Q: What does MS2 give for a 2D slab of indium(II) sulfide (double layer, interlayer rotation 180°, S–S eclipsed across the interface)?
A: The CBM depth below vacuum is 4.51 eV.

Task: estimate the PBE result for HfNbCN [R3m].
Answer: cell parameter a 3.191 Å, lattice parameter c 15.73 Å, ρ 10.68 g cm⁻³, average nearest-neighbour interatomic distance 2.245 Å and avg. distance from Nb to its 6 NNs 2.256 Å

Q: What does PBE+D3(BJ) give for a 2D slab of GaCBr?
A: The enthalpy of formation is 0.00 eV atom⁻¹.

Task: estimate the MEAM (force field) result for NiPd [P3̄m1] (SL with (m, n) = (4, 4)).
Answer: V/N 13.1 Å³/atom

Task: estimate the rSCAN result for CrB-type nickel monoboride.
Answer: density of electronic states g(E) within roughly 0.4 eV on either side of the Fermi level 0.287 states/eV per atom

Q: What does HSE06 give for a 2D slab of germanium carbide (bilayer, one layer rotated by 180°, C directly above Ge)?
A: The calculated electronic band gap is 2.62 eV.

Q: What does PET-OMat-S (machine-learned potential) give for CoPt [P4/nmm] (SL with (m, n) = (2, 2))?
A: The V/N is 13.4 Å³/atom.
In the lab, CoPt (P4/mmm) shows a volume of 13.34 Å³/atom (diffraction).

Task: estimate the MACE-MPA-0 (machine-learned potential) result for TaInSeS [Pmm2] (SL with (m, n) = (1, 1)).
Answer: enthalpy of formation -0.77 eV atom⁻¹

Q: What does r²SCAN give for La₂ScAlO₆ [P4/mmm] (SL with (m, n) = (2, 2))?
A: The V/N is 12.1 Å³/atom.

Task: estimate the AM05 result for NaLiBi₂Te₄ [I4̄m2] (SL with (m, n) = (1, 1)).
Answer: calculated electronic band gap 0.28 eV

Task: estimate the MACE-MPA-0+D3(BJ) (machine-learned potential) result for MoSeTe [P-6m2].
Answer: V/N 22.3 Å³/atom

Q: What does r²SCAN give for hexagonal gadolinium sesquioxide [P3̄m1]?
A: The net magnetization is 2.80 μB/atom.

Task: estimate the GW (G0W0 from PBE) result for BaZnNF [P4/nmm].
Answer: calculated electronic band gap 2.33 eV

Q: What does MACE-MPA-0 (machine-learned potential) give for Ta₂HfNbV₂C₄ [Pc] (SL with (m, n) = (2, 2))?
A: The compression modulus is 252 GPa.

Q: What does LDA give for a 2D slab of HfSeTe (two monolayers in the same orientation, tellurium above hafnium)?
A: The density of electronic states g(E) within roughly 0.2 eV on either side of the Fermi level is 0.214 states/eV per atom.

Task: estimate the HSE06@PBE result for a 2D slab of tungsten(IV) selenide (180°-twisted bilayer with Se in the hollow position) (remark: doubtful: the step to a band edge, which was taken from another method's bands, may not hold here).
Answer: calculated electronic band gap 1.94 eV